Computed values

HISS run on Li3NpSe4 (Fmmm) finished: highest spin moment of any atom = 2.690 Bohr magnetons
LDA run on tetragonal Rb5RhSeO2 (P4/mmm) finished: highest spin moment of any atom = 1.260 Bohr magnetons
rVV10+SOC run on NpO2F2 (R-3m), +1% uniaxial strain along [11-20] finished: highest spin moment of any atom = 0.847 Bohr magnetons, maximum absolute local orbital moment = 0.574 Bohr magnetons
LDA run on orthorhombic Rh-Co-Pt-Al compound RhCoPtAl (Pmmm), FM configuration (remark: doubtful) finished: highest spin moment of any atom = 0.833 Bohr magnetons
HSE06 run on GdVO4 (I41/amd), +1.5% uniaxial strain along [110] finished: highest spin moment of any atom = 6.844 Bohr magnetons
WC run on perovskite KNiF3 (Pm-3m), -1.5% biaxial strain in the (001) plane finished: highest spin moment of any atom = 1.537 Bohr magnetons [experiment: unstrained KNiF3 (cubic, Pm-3m): ordered moment = 2.2 μB (for Ni, 4.2 K)]
MS0 run on trigonal RaMnSeO6 (P312), 6 GPa finished: highest spin moment of any atom = 2.658 Bohr magnetons
BEEF-vdW run on orthorhombic barium manganese selenide (Ba2MnSe4) (Fmmm), uniaxial [100] strain of -3% (remark: not the ground state) finished: highest spin moment of any atom = 3.107 Bohr magnetons
HSE06 run on Rb2MoOCl5 (I4mm), +2% biaxial strain in the (110) plane, other dimensions held finished: highest spin moment of any atom = 0.388 Bohr magnetons
PBE+U run on triclinic Mn2NiO2F5 (P-1) finished: highest spin moment of any atom = 3.890 Bohr magnetons
MS2 run on monoclinic cuprous ferrite (C2/m) finished: highest spin moment of any atom = 0.926 Bohr magnetons [experiment: ordered moment = 4.17 μB (for Fe, 4 K, neutron powder diffraction)]
PBEsol+SOC run on rhombohedral nickel zirconium oxide (NiZrO3) (R-3) finished: highest spin moment of any atom = 1.548 Bohr magnetons, maximum absolute local orbital moment = 0.158 Bohr magnetons